Computed values

We ran PBE0 on inverse spinel cobalt ferrite (Imma) and found that its local spin moment on Co is 2.58 μ_B and its local spin moment on Fe is 4.00 μ_B.
We ran PBE0 on CoGa2O4 (Imma) and found that its local spin moment on Co is 2.60 μ_B.
When Heusler Co2TiAl (Fm-3m) is calculated with revTPSS, the local spin moment on Co is 0.65 μ_B. Experimentally, Co2TiAl (Fm-3m) has an ordered moment of 0.35 μB (for Co).
When CoPt3 (Pm-3m) is calculated with optB88-vdW, the local spin moment on Co is 1.99 μ_B and the local spin moment on Pt is 0.32 μ_B. Measurements on it find an ordered moment of 1.64 μB (L1_2 ordered, for Co, bulk, chemically ordered, polarized neutron scattering) and an ordered moment of 0.26 μB (L1_2 ordered, for Pt, bulk, chemically ordered, polarized neutron scattering).
We ran PBE on spinel cobalt chromite and found that its local spin moment on Co is 2.24 μ_B and its local spin moment on Cr is 2.32 μ_B.
We ran LAK on orthorhombic dicobalt silicide and found that its local spin moment on Co is 1.50 μ_B.
When cobalt(II) bromide (P3̄m1) (r2SCAN+U+rVV10 relaxed structure) is calculated with PBEsol with its own U and V, the local spin moment on Co is 2.67 μ_B. As measured, it has an ordered moment of 2.8 μB (hexagonal, for Co, neutron diffraction).
We ran optB86b-vdW on α-CoI2 (P-3m1) and found that its local spin moment on Co is 1.17 μ_B.